Calculated properties

Co$_{2}$Zn$_{2}$N (#123) / MACE-MPA-0 (machine-learned potential) / volume 11 Å³/atom
In$_{2}$Ni (#140) / DFT-HSE06 / volume 19 Å³/atom
PtCaP (#109) / DFT-HSE06 / volume 20 Å³/atom
Al$_{2}$InRe (#139) / DFT-r2SCAN / volume 16 Å³/atom
Mg$_{3}$HgS$_{2}$Se$_{2}$ (#25) / DFT-r2SCAN / volume 25 Å³/atom
SnTi$_{3}$O$_{8}$ (#21) / AM05 / volume 12 Å³/atom
Nb$_{3}$Ta$_{4}$ (#191) / DFT (LDA) / volume 18 Å³/atom
Ba$_{4}$N$_{2}$FBr (#166) / PET-MAD-S 1.6 (machine-learned potential) / volume 26 Å³/atom
InPt$_{5}$As (#123) / AM05 / volume 16 Å³/atom
calcite CaCO3 (R-3c), +0.75% biaxial strain in the (10-10) plane / DFT (LDA) / volume 12 Å³/atom; vs measured: unstrained CaCO3 (R-3c): volume 12.24 Å³/atom (diffraction)
CrV$_{5}$ (#65) / HSEsol (remark: doubtful: it relaxed to a cell whose proportions differ from the given one's by over 8%) / volume 12 Å³/atom
AgKO$_{2}$ (#12) / PBEsol+D3 (remark: doubtful: it relaxed to a cell whose proportions differ from the given one's by over 8%) / volume 15 Å³/atom